DFT results

When NiCu9 (P-6m2, hexagonal) (uniaxial strain ε = -2% along [11-20]) is calculated with MACE-MPA-0 (machine-learned potential), the elastic strain energy is 2.262 meV atom⁻¹ and the uniaxial stress (tension positive) is -3.200 GPa.
When Sc3TiN4 (Pm-3m, cubic) is calculated with DFT-r2SCAN (remark: without LO-TO splitting), the ω_max(Γ) is 578 cm^-1.
We ran PBEsol+D3 on a two-dimensional structure of GaTe (uniaxial strain of +1% in the sheet plane, transverse to the shortest primitive vector) and found that its ionization energy is 5.1 eV.
When GaAl2PAs2 (I-4m2, tetragonal) ((001)-plane biaxial strain: +3%, cell clamped out of plane) is calculated with GW (G0W0 from PBE), the computed Eg^dir is 1.653 eV.
When CoAl (R-3m, rhombohedral) (+1% (0001) biaxial strain) is calculated with MEAM (force field) (remark: doubtful: it relaxed to a cell whose proportions differ from the given one's by over 8%), the elastic strain energy is 1.316 meV atom⁻¹ and the mean in-plane stress (negative in compression) is 1.653 GPa.
When ordered Ge0.375Si0.625 (P3m1, trigonal) (-1.5% (0001) biaxial strain) is calculated with DFT (LDA), the lowest zone-center optical phonon frequency (negative if imaginary) is 61.48 cm^-1.
We ran r2SCAN+D3(BJ) on ordered InSe0.75S0.25 (R3m, rhombohedral) ((0001)-plane biaxial strain: -2.4%, cell clamped out of plane) and found that its orientationally averaged effective hole mass (harmonic average) is 0.238 m_0.
We ran DFT-PBE on RbScO2 (P6_3/mmc, hexagonal) (-3% (0001) biaxial strain) and found that its mean atomic volume is 14 Å³ per atom. When unstrained RbScO2 (P63/mmc) is measured, the volume is 14.63 Å³/atom (diffraction).
We ran DFT-PBEsol on Pt3IrSi4 (Cm, monoclinic) (uniaxial strain ε = -1.5% along [001]) and found that its DOS near EF (about ±0.4 eV) is 0.216 states/eV per atom, its elastic strain energy is 2.400 meV atom⁻¹ and its uniaxial stress (tension positive) is -3.441 GPa.
When RuNi (C2/m, monoclinic) (keeping the RuRh lattice) is calculated with DFT-PBE, the DOS near EF (about ±0.2 eV) is 1.449 states/eV per atom and the mean Fermi speed is 2.734 10⁵ m/s.
We ran DFT-PBE on TiO2 (P6_222, hexagonal) and found that its formation enthalpy is -3.0 eV atom⁻¹. As measured, TiO2 (phase not stated) has a formation enthalpy of -944.7 kJ/mol (298 K).
We ran PET-OMat-S (machine-learned potential) on ordered Sn0.375Si0.625 (P3m1, trigonal) (remark: without LO-TO splitting) and found that its ω_max(Γ) is 434 cm^-1.
We ran DFT-PBE on Sn4GeSTe4 (R3m, rhombohedral) and found that its mean atomic volume is 31 Å³ per atom.
When Ti2MoPtSi4 (Pm, monoclinic) (+1% (001) biaxial strain) is calculated with DFT-r2SCAN, the DOS near EF (about ±0.2 eV) is 0.583 states/eV per atom, the elastic strain energy is 1.678 meV atom⁻¹ and the mean in-plane stress (negative in compression) is 1.762 GPa.
When hexagonal diamond Si (uniaxial strain ε = -0.5% along [1-100]) is calculated with modified Tersoff (force field) (remark: without LO-TO splitting), the ω_max(Γ) is 625 cm^-1. As measured, unstrained Si (4-layer polytype, P63/mmc) has a highest zone-centre phonon of 516 cm⁻¹ (powder, Raman at room temperature).
We ran PBEsol+D3(BJ) on MgCdZn2O4 (Amm2) (+2.4% biaxial strain in the (001) plane, other dimensions held) and found that its electron band mass is 0.16 m_0.
We ran CHGNet 0.3.0 (machine-learned potential) on ordered Ge0.0625Si0.9375 (P3m1, trigonal) (under +3.6% shear between [0001] and [11-20]) and found that its elastic strain energy is 2.351 meV atom⁻¹ and its shear stress component is 0.910 GPa.
We ran DFT-r2SCAN on Si2GeN4 (P1, triclinic) (uniaxial strain ε = +0.5% along [010]) and found that its elastic strain energy is 0.269 meV atom⁻¹ and its uniaxial stress (tension positive) is 1.564 GPa.
We ran DFT (LDA) on ordered Hf0.5Ti0.5O2 (I-4m2, tetragonal) (12 GPa) and found that its mean atomic volume is 12 Å³ per atom.
We ran CHGNet 0.3.0 (machine-learned potential) on Rb4PdPtC4 (C2/m, monoclinic) (under +1.5% shear between [010] and [100]) and found that its elastic strain energy is 0.120 meV atom⁻¹ and its shear stress component is 0.097 GPa.
When InGa3Al2N6 (P3m1, trigonal) is calculated with r2SCAN+D3(BJ), the computed bandgap energy is 1.4 eV.
We ran DFT-r2SCAN on GeBiSbTe4 (C2/m, monoclinic) (-1% (010) biaxial strain) and found that its mean atomic volume is 30 Å³ per atom.
We ran WC on wurtzite GaP (P6_3mc, hexagonal) (uniaxial strain ε = +0.5% along [1-100]) and found that its orientationally averaged effective hole mass (harmonic average) is 0.267 m_0. When unstrained GaP (cubic, F-43m) is measured, the hole mass is 0.6 m_e.
We ran DFT-PBE on K2Ge2Se5 (P2_1/m, monoclinic) (under +6.75% shear between [001] and [010]) and found that its shear stress component is 0.162 GPa.